r²SCAN run on K2TlCl3 (potassium thallium chloride) in #71, +1.5% biaxial strain in the (100) plane, other dimensions held (remark: without LO-TO splitting) finished: highest-frequency Γ mode without LO–TO splitting = 139 cm^-1
r²SCAN run on BeHg3S4 (beryllium mercury sulfide) in #121 (remark: without LO-TO splitting) finished: highest-frequency Γ mode without LO–TO splitting = 490 cm^-1
PET-OMat-S (machine-learned potential) run on rocksalt OZn in #225, +0.5% uniaxial strain along [001] (remark: without LO-TO splitting) finished: highest-frequency Γ mode without LO–TO splitting = 219 cm^-1; vs measured: unstrained OZn (P63mc): highest zone-centre phonon = 551.7 cm⁻¹ (single crystal, 10 K, inelastic neutron scattering)
PBEsol run on MgMoNi2C in P4/mmm (remark: without LO-TO splitting) finished: highest-frequency Γ mode without LO–TO splitting = 612 cm^-1
HSE06+D3 run on YClBr2 in C2/m, +1.5% biaxial strain in the (001) plane (remark: without LO-TO splitting) finished: highest-frequency Γ mode without LO–TO splitting = 258 cm^-1
MACE-MPA-0 (machine-learned potential) run on intermetallic Mo2RuNi in #65 (remark: without LO-TO splitting) finished: highest-frequency Γ mode without LO–TO splitting = 181 cm^-1
PBEsol run on Br2ClRb3 in #63 (remark: without LO-TO splitting) finished: highest-frequency Γ mode without LO–TO splitting = 117 cm^-1
r²SCAN run on PdNiO2 in R-3m, +1% biaxial strain in the (0001) plane (remark: without LO-TO splitting) finished: highest-frequency Γ mode without LO–TO splitting = 628 cm^-1
PBEsol run on YCoNiB2 in I-4m2 (remark: without LO-TO splitting) finished: highest-frequency Γ mode without LO–TO splitting = 564 cm^-1
PBEsol run on BeHgS2 (beryllium mercury sulfide) in #8, +0.75% biaxial strain in the (001) plane (remark: without LO-TO splitting) finished: highest-frequency Γ mode without LO–TO splitting = 549 cm^-1
r²SCAN run on intermetallic Ti3ReNi2 in #123 (remark: without LO-TO splitting) finished: highest-frequency Γ mode without LO–TO splitting = 313 cm^-1
r²SCAN run on CaIn2PbBr6 (calcium indium lead bromide) in #146, +3% uniaxial strain along [0001], other dimensions held (remark: without LO-TO splitting) finished: highest-frequency Γ mode without LO–TO splitting = 174 cm^-1
PET-OMat-S+D3(BJ) (machine-learned potential) run on SSeSi in #12, at 1 GPa (remark: without LO-TO splitting) finished: highest-frequency Γ mode without LO–TO splitting = 567 cm^-1
LDA run on Ag2CdGeS2Te2 in #42 (remark: without LO-TO splitting) finished: highest-frequency Γ mode without LO–TO splitting = 316 cm^-1
MACE-MPA-0 (machine-learned potential) run on intermetallic MgHfZnGa in #47, +2.25% biaxial strain in the (010) plane (remark: without LO-TO splitting) finished: highest-frequency Γ mode without LO–TO splitting = 244 cm^-1
PBEsol run on intermetallic CdAu2Al in #8 (remark: without LO-TO splitting) finished: highest-frequency Γ mode without LO–TO splitting = 233 cm^-1
r²SCAN+D3(BJ) run on In4SSe3 in #160 (remark: without LO-TO splitting) finished: highest-frequency Γ mode without LO–TO splitting = 267 cm^-1
PBEsol run on Au2MgMnN2Ni4 in #139, -1% biaxial strain in the (100) plane (remark: not the ground state; without LO-TO splitting) finished: highest-frequency Γ mode without LO–TO splitting = 654 cm^-1
LDA run on B2GeMgO6 in #148 (remark: without LO-TO splitting) finished: highest-frequency Γ mode without LO–TO splitting = 1261 cm^-1
PET-MAD-S 1.6+D3(BJ) (machine-learned potential) run on Cd5Hg3S8 (cadmium mercury sulfide) in #156, -2% biaxial strain in the (0001) plane (remark: without LO-TO splitting) finished: highest-frequency Γ mode without LO–TO splitting = 314 cm^-1
r²SCAN+D3(BJ) run on S5TeV2Zr in #156 (remark: without LO-TO splitting) finished: highest-frequency Γ mode without LO–TO splitting = 394 cm^-1
SOGGA run on intermetallic CaLiScIn in #216, on the lattice of CaMgScIn (remark: without LO-TO splitting) finished: highest-frequency Γ mode without LO–TO splitting = 281 cm^-1
r²SCAN run on Ga4C3 in R-3m (remark: without LO-TO splitting) finished: highest-frequency Γ mode without LO–TO splitting = 684 cm^-1
HSE06 run on intermetallic Ta2MoIr in #225, on the lattice of Ta2NbIr (remark: without LO-TO splitting) finished: highest-frequency Γ mode without LO–TO splitting = 233 cm^-1
r²SCAN run on AgInSe2 (silver indium selenide) in #166, +1.5% uniaxial strain along [1-100], other dimensions held (remark: without LO-TO splitting) finished: highest-frequency Γ mode without LO–TO splitting = 172 cm^-1; vs measured: unstrained AgInSe2 (I-42d): highest zone-centre phonon = 219 cm⁻¹ (single crystal, polarised far-infrared reflectivity at room temperature)
PET-OMat-S (machine-learned potential) run on S3Se2TeZn6 in #115 (remark: without LO-TO splitting) finished: highest-frequency Γ mode without LO–TO splitting = 300 cm^-1
PBEsol run on Al4AsSb3 in R3m, on the lattice of Ga4AsSb3 (remark: without LO-TO splitting) finished: highest-frequency Γ mode without LO–TO splitting = 360 cm^-1
PBEsol run on Tl2MgF4 (thallium magnesium fluoride) in #139 (remark: without LO-TO splitting) finished: highest-frequency Γ mode without LO–TO splitting = 455 cm^-1
PET-MAD-S 1.6 (machine-learned potential) run on SSeSn4Te2 in #166 (remark: without LO-TO splitting) finished: highest-frequency Γ mode without LO–TO splitting = 191 cm^-1
PBEsol run on MgCd3S4 (magnesium cadmium sulfide) in #215, -2.4% biaxial strain in the (001) plane (remark: without LO-TO splitting) finished: highest-frequency Γ mode without LO–TO splitting = 346 cm^-1
SevenNet-l3i5 (machine-learned potential) run on Na2Se5 (sodium selenide) in #12, on the lattice of Na2Te5 (remark: without LO-TO splitting) finished: highest-frequency Γ mode without LO–TO splitting = 261 cm^-1
r²SCAN run on tetrataenite (FeNi), +3.6% shear strain between [001] and [100] (remark: without LO-TO splitting) finished: highest-frequency Γ mode without LO–TO splitting = 311 cm^-1